crystal & symmetry & case & theory & remark & result & expt. \\
\hline
ZrTi$_2$ & No. 191 & +1.5% biaxial strain in the (0001) plane, other dimensions held & PBEsol & - & N(E) within ~0.2 eV of E$_F$ 1.105 states/eV per atom; average Fermi velocity 2.371 10⁵ m/s; energy relative to the unstrained structure 4.854 meV/atom; mean in-plane normal stress in the tension-positive convention 3.810 GPa & - \\
beta-divanadium hydride & No. 12 & - & vdW-DF-cx & - & N(E) within ~0.2 eV of E$_F$ 0.725 states/eV per atom; average Fermi velocity 3.383 10⁵ m/s & - \\
hcp Ni & P63/mmc & +0.8% uniaxial strain along [1-100] & PBEsol & - & N(E) within ~0.2 eV of E$_F$ 2.017 states/eV per atom; spin polarization around the Fermi energy -83.32 %; largest on-site spin moment 0.644 Bohr magnetons; energy relative to the unstrained structure 0.589 meV/atom; tension-positive uniaxial stress 2.193 GPa & unstrained Ni (Fm-3m): ordered moment = 0.6 μB (for Ni, reduced to saturation at 0 K) \\
CoCu & No. 187 & - & r2SCAN & - & N(E) within ~0.2 eV of E$_F$ 0.508 states/eV per atom; average Fermi velocity 5.433 10⁵ m/s; spin polarization around the Fermi energy -44.28 %; largest on-site spin moment 1.868 Bohr magnetons & - \\
Pb$_2$TiNbO$_6$ & No. 123 & - & r2SCAN & - & N(E) within ~0.2 eV of E$_F$ 0.223 states/eV per atom & - \\
AuNiPdSn & No. 156 & - & revPBE & doubtful: the k-mesh, or the interpolation on it, may be too coarse & N(E) within ~0.2 eV of E$_F$ 0.484 states/eV per atom & - \\
CsCl-type PtMn & - & - & PBEsol & not the ground state & N(E) within ~0.2 eV of E$_F$ 0.612 states/eV per atom; average Fermi velocity 5.629 10⁵ m/s; spin polarization around the Fermi energy -40.70 %; largest on-site spin moment 3.840 Bohr magnetons; relative energy vs. the P4/mmm polymorph 32.12 meV/atom & PtMn (P4/mmm): ordered moment = 4.3 μB (powder, for Mn, 295 K, neutron diffraction) \\
BaNi$_2$AsSb & No. 107 & +4.5% uniaxial strain along [001] & PBEsol & - & N(E) within ~0.2 eV of E$_F$ 0.737 states/eV per atom; energy relative to the unstrained structure 3.041 meV/atom; tension-positive uniaxial stress 1.004 GPa & - \\
VTaC$_2$ & No. 166 & +2.25% uniaxial strain along [0001] & PBE & - & N(E) within ~0.2 eV of E$_F$ 0.421 states/eV per atom; average Fermi velocity 4.765 10⁵ m/s; energy relative to the unstrained structure 7.522 meV/atom; tension-positive uniaxial stress 10.54 GPa & - \\
FePtPdNi & No. 160 & -1% biaxial strain in the (10-10) plane & PBEsol & - & N(E) within ~0.2 eV of E$_F$ 1.010 states/eV per atom; average Fermi velocity 3.426 10⁵ m/s; spin polarization around the Fermi energy -45.29 %; largest on-site spin moment 2.819 Bohr magnetons; energy relative to the unstrained structure 3.279 meV/atom; mean in-plane normal stress in the tension-positive convention -3.935 GPa & - \\
FeNi$_2$O$_3$ & No. 164 & - & LDA & - & N(E) within ~0.2 eV of E$_F$ 1.259 states/eV per atom; spin polarization around the Fermi energy -41.37 %; largest on-site spin moment 3.564 Bohr magnetons & - \\
InGa$_2$Sb$_2$As & No. 156 & +1% biaxial strain in the (11-20) plane, other dimensions held & PBEsol & - & N(E) within ~0.2 eV of E$_F$ 0.088 states/eV per atom; energy relative to the unstrained structure 1.977 meV/atom; mean in-plane normal stress in the tension-positive convention 1.160 GPa & - \\
SbBN2 & Cmm2 & - & rev-vdW-DF2 & - & N(E) within ~0.2 eV of E$_F$ 0.369 states/eV per atom; average Fermi velocity 4.430 10⁵ m/s & - \\
antiperovskite Fe$_3$PdN & - & - & LDA & - & N(E) within ~0.2 eV of E$_F$ 1.188 states/eV per atom; spin polarization around the Fermi energy -34.20 %; largest on-site spin moment 2.216 Bohr magnetons & - \\
Zr$_4$WC$_5$ & No. 166 & +1% biaxial strain in the (0001) plane & r2SCAN & - & N(E) within ~0.2 eV of E$_F$ 0.214 states/eV per atom; energy relative to the unstrained structure 3.884 meV/atom; mean in-plane normal stress in the tension-positive convention 5.047 GPa & - \\
Pt2Mo-type VNi$_2$ & No. 71 & at 4.5 GPa & PBE & - & N(E) within ~0.2 eV of E$_F$ 0.878 states/eV per atom; average Fermi velocity 3.418 10⁵ m/s; ħω_p (directional average) 5.309 eV; bulk resistivity × MFP, directional mean 6.661 10⁻¹⁶ Ω m² & - \\
BaAlSi & P-6m2 & -1% biaxial strain in the (0001) plane & r2SCAN & - & N(E) within ~0.2 eV of E$_F$ 0.464 states/eV per atom; average Fermi velocity 4.905 10⁵ m/s; energy relative to the unstrained structure 2.660 meV/atom; mean in-plane normal stress in the tension-positive convention -1.505 GPa & - \\
AlNb & No. 123 & - & WC & - & N(E) within ~0.2 eV of E$_F$ 0.565 states/eV per atom; average Fermi velocity 5.065 10⁵ m/s & - \\
RuCo$_3$Cu$_2$ & No. 47 & - & MS2 & - & N(E) within ~0.2 eV of E$_F$ 0.815 states/eV per atom; spin polarization around the Fermi energy -40.28 %; largest on-site spin moment 1.877 Bohr magnetons & - \\
orthorhombic platinum silicide & - & +1% uniaxial strain along [100] & PBEsol & - & N(E) within ~0.2 eV of E$_F$ 0.237 states/eV per atom; energy relative to the unstrained structure 1.001 meV/atom; tension-positive uniaxial stress 2.073 GPa & - \\
NbWCN & No. 25 & +4.5% shear strain between [010] and [001] & PBEsol & - & N(E) within ~0.2 eV of E$_F$ 0.115 states/eV per atom & - \\
WCu & No. 65 & on the lattice of WAg & PBEsol & - & N(E) within ~0.2 eV of E$_F$ 0.719 states/eV per atom; average Fermi velocity 5.306 10⁵ m/s & - \\
TlGaSeTe & No. 186 & - & r2SCAN+D3(BJ) & doubtful & N(E) within ~0.2 eV of E$_F$ 0.049 states/eV per atom & - \\
LiCd & P4/mmm & on the lattice of LiZn & revPBE & - & N(E) within ~0.2 eV of E$_F$ 0.256 states/eV per atom; average Fermi velocity 12.17 10⁵ m/s & - \\
Nb2VN3 & P-6m2 & at 16 GPa & PBEsol & - & N(E) within ~0.2 eV of E$_F$ 0.145 states/eV per atom & - \\
antimony & No. 229 & - & PBE+SOC & - & N(E) within ~0.2 eV of E$_F$ 0.590 states/eV per atom; average Fermi velocity 14.33 10⁵ m/s & - \\
silver aluminum oxide & No. 107 & at 8 GPa & PBE+D3(BJ) & - & N(E) within ~0.2 eV of E$_F$ 0.215 states/eV per atom; average Fermi velocity 3.286 10⁵ m/s & - \\
MnCo$_6$Pt & No. 123 & +0.75% biaxial strain in the (100) plane & PBE+rVV10L & - & N(E) within ~0.2 eV of E$_F$ 1.592 states/eV per atom; spin polarization around the Fermi energy -21.94 %; largest on-site spin moment 1.854 Bohr magnetons & - \\
Re$_{2}$S$_{3}$Se & P3m1, trigonal & - & LDA & - & N(E) within ~0.2 eV of E$_F$ 0.781 states/eV per atom & - \\
PtPdSi$_2$ & No. 11 & - & rVV10 & - & N(E) within ~0.2 eV of E$_F$ 0.237 states/eV per atom & - \\
CuZnSSe & P3m1 & -1% biaxial strain in the (10-10) plane & WC & - & N(E) within ~0.2 eV of E$_F$ 0.475 states/eV per atom; average Fermi velocity 3.955 10⁵ m/s & - \\
TiAl2 & Cmmm & on the lattice of MoAl2 & LAK & - & N(E) within ~0.2 eV of E$_F$ 0.464 states/eV per atom & - \\